How well do first-principles methods describe C3H5CdCl3N2 (C2/c)?

### Volume
| source | value | notes |
|---|---|---|
| r2SCAN+rVV10 | 13.7 Å³/atom | calculated |
| experiment | 14.01 Å³/atom | 173 K, diffraction |